According to r2SCANh, orthorhombic bismuth niobium oxide Bi3NbO7 [C2221, #20] has a calculated minimum vertical gap between the valence and conduction bands of 3.10 eV and a D_calc of 8.50 g/cm³.
At the HSE06 hybrid DFT level, tetragonal magnesium cadmium zinc selenide Mg2CdZnSe4 [I-42m, #121] shows a calculated minimum vertical gap between the valence and conduction bands of 2.72 eV and a calculated energy gap including spin-orbit interaction of 2.58 eV.
According to HSE06 hybrid DFT, hexagonal strontium oxide SrO [P63/mmc, #194] has a calculated minimum vertical gap between the valence and conduction bands of 4.93 eV. As measured, SrO (phase not stated) has a smallest direct gap of 5.79 eV (2 K, at X).
At the HSE06 hybrid DFT level, orthorhombic calcium tin oxide CaSn2O5 [Cmcm, #63] shows a calculated minimum vertical gap between the valence and conduction bands of 3.29 eV and a calculated energy gap including spin-orbit interaction of 3.23 eV.
According to HSE06 hybrid DFT, trigonal yttrium copper telluride YCuTe2 [P3m1, #156] has a calculated minimum vertical gap between the valence and conduction bands of 2.20 eV, a calculated energy gap including spin-orbit interaction of 1.02 eV, a D_calc of 5.94 g/cm³ and an energy relative to the most stable decomposition products of 19 meV per atom. Experiment gives YCuTe2 (low-temperature trigonal, P-3m1) a band gap of 0.6 eV (ceramic).
At the HSE06 hybrid DFT level, Al2TeO6 [Pbcn] shows a calculated minimum vertical gap between the valence and conduction bands of 4.46 eV.
According to HSE06 hybrid DFT, rhombohedral YSbCl6 [R-3, #148] has a calculated minimum vertical gap between the valence and conduction bands of 3.91 eV and a calculated energy gap including spin-orbit interaction of 3.69 eV.
According to HSE06 hybrid DFT, rhombohedral NaMo3Tc3Te6Se2 [R3, #146] has a calculated minimum vertical gap between the valence and conduction bands of 1.40 eV.
At the r2SCAN+U level, tetragonal copper hafnium oxide Cu2HfO4 [I41/a, #88] shows a calculated minimum vertical gap between the valence and conduction bands of 1.73 eV.
At the HSE06 hybrid DFT level, TlAgBi2SnSe2S3 [R3m] shows a calculated minimum vertical gap between the valence and conduction bands of 0.47 eV.
At the r2SCAN+U level, rhombohedral tantalum vanadium oxide TaV3O6 [R3, #146] shows a calculated minimum vertical gap between the valence and conduction bands of 0.55 eV.
At the HSE06 hybrid DFT level, orthorhombic gallium aluminum titanium oxide GaAlTiO5 [Amm2, #38] shows a calculated minimum vertical gap between the valence and conduction bands of 4.84 eV and a calculated energy gap including spin-orbit interaction of 4.79 eV.
According to HSE06 hybrid DFT, ScSiS3 [P-31m] has a calculated minimum vertical gap between the valence and conduction bands of 1.93 eV.
According to HSE06 hybrid DFT, cubic NaBi2Sb3O11 [Pn-3, #201] has a calculated minimum vertical gap between the valence and conduction bands of 4.30 eV and a calculated energy gap including spin-orbit interaction of 4.14 eV.
At the HSE06 hybrid DFT level, tetragonal thallium yttrium sulfide TlYS4 [I4/mcm, #140] shows a calculated minimum vertical gap between the valence and conduction bands of 2.84 eV.
At the HSE06 hybrid DFT level, monoclinic ordered Cd0.5Zn0.5As2 [P21/c, #14] shows a calculated minimum vertical gap between the valence and conduction bands of 1.00 eV.